DFT results

compound  space group  case  lab value  theory  remark  result
cubic Ra2ScSbO6  Fm-3m  scandium-site titanium, 1 in 4  -  HSE06  -  theoretical widest gap near the Fermi level 3.892 eV; theoretical gap between filled and empty levels 0.000 eV
ilmenite CdSnO3  R-3  neutral Cd interstitial, 40-atom cell  undoped CdSnO3 (ilmenite, R-3): band gap 3.07 eV  AM05  -  theoretical widest gap near the Fermi level 0.877 eV; theoretical gap between filled and empty levels 0.000 eV
monoclinic Rb2Cd2SSe2  C2/m  neutral vacant cadmium site, 28-atom cell  -  DD-RSH-CAM  doubtful: the moment doesn't fit the electron count, so bands are partly filled on this k-mesh  theoretical widest gap near the Fermi level 1.660 eV; theoretical gap between filled and empty levels 0.000 eV; net spin moment of the cell 1 μB; largest spin moment on one atom 0.504 μB
orthorhombic ordered Ge0.125Si0.875  Pmma  -  -  HSEsol  -  theoretical widest gap near the Fermi level 1.005 eV; theoretical gap between filled and empty levels 1.005 eV
tetragonal ReOCl4  I4  oxygen-site nitrogen, 1 in 5  -  optB88-vdW  doubtful: the moment doesn't fit the electron count, so bands are partly filled on this k-mesh  theoretical widest gap near the Fermi level 0.709 eV; theoretical gap between filled and empty levels 0.000 eV
α-NiMoO4  -  oxygen-site nitrogen (site 3 of 5), 3.12% N  undoped NiMoO4 (C2/m): band gap 2.2 eV  HSE06  doubtful  theoretical widest gap near the Fermi level 1.861 eV
monoclinic ordered Hg0.4Zn0.6Se  Cm  neutral antisite selenium on the mercury sublattice (site 2 of 2), 30-atom cell  -  PBEsol  -  theoretical widest gap near the Fermi level 0.492 eV; theoretical gap between filled and empty levels 0.492 eV
trigonal Cd2Hg3ZnSe6  P3m1  selenium-site sulfur (next to 1 Cd and 3 Hg), 1 in 24  -  PBE0  -  theoretical widest gap near the Fermi level 1.211 eV; theoretical gap between filled and empty levels 1.211 eV
triclinic MgPbSe2  P-1  -  -  SCAN0  -  theoretical widest gap near the Fermi level 1.963 eV; theoretical gap between filled and empty levels 1.963 eV
stannite Cu2CdSnS4  I-42m  Fe substituting for Cu, 1 in 8  undoped Cu2CdSnS4 (tetragonal, I-42m): band gap 1.39 eV  HSE06  -  theoretical widest gap near the Fermi level 0.463 eV; net spin moment of the cell 3 μB; largest spin moment on one atom 2.908 μB
triclinic ordered GaP0.875As0.125  P1  neutral vacant gallium site (site 2 of 8), 32-atom cell  -  HSE06  doubtful: the moment doesn't fit the electron count, so bands are partly filled on this k-mesh  theoretical widest gap near the Fermi level 1.319 eV; theoretical gap between filled and empty levels 0.000 eV; net spin moment of the cell 2 μB; largest spin moment on one atom 0.398 μB
monoclinic Ba2Cu2SSe2  C2/m  neutral antisite sulfur on the selenium sublattice, 28-atom cell  -  CAM-B3LYP  -  theoretical widest gap near the Fermi level 4.791 eV; theoretical gap between filled and empty levels 4.791 eV
BaRuO4  P21/c  -  -  r²SCAN+rVV10  doubtful  theoretical widest gap near the Fermi level 1.508 eV
monoclinic MgWO4  -  -  optical gap 4.17 eV (at an unstated temperature, by ultraviolet–visible spectroscopy, on a sample made by solid-state reaction)  AM05  -  theoretical widest gap near the Fermi level 3.368 eV; theoretical gap between filled and empty levels 3.368 eV
orthorhombic AgAlO2  -  aluminum-site nickel, 1 in 8  undoped AgAlO2 (Pna21): band gap 2.8 eV (powder)  PBEsol  -  theoretical widest gap near the Fermi level 0.425 eV; theoretical gap between filled and empty levels 0.425 eV
Pb6SnS7  Immm  neutral Sn-on-Pb antisite (site 3 of 3), 28-atom cell  -  OFR2  -  theoretical widest gap near the Fermi level 0.228 eV; theoretical gap between filled and empty levels 0.228 eV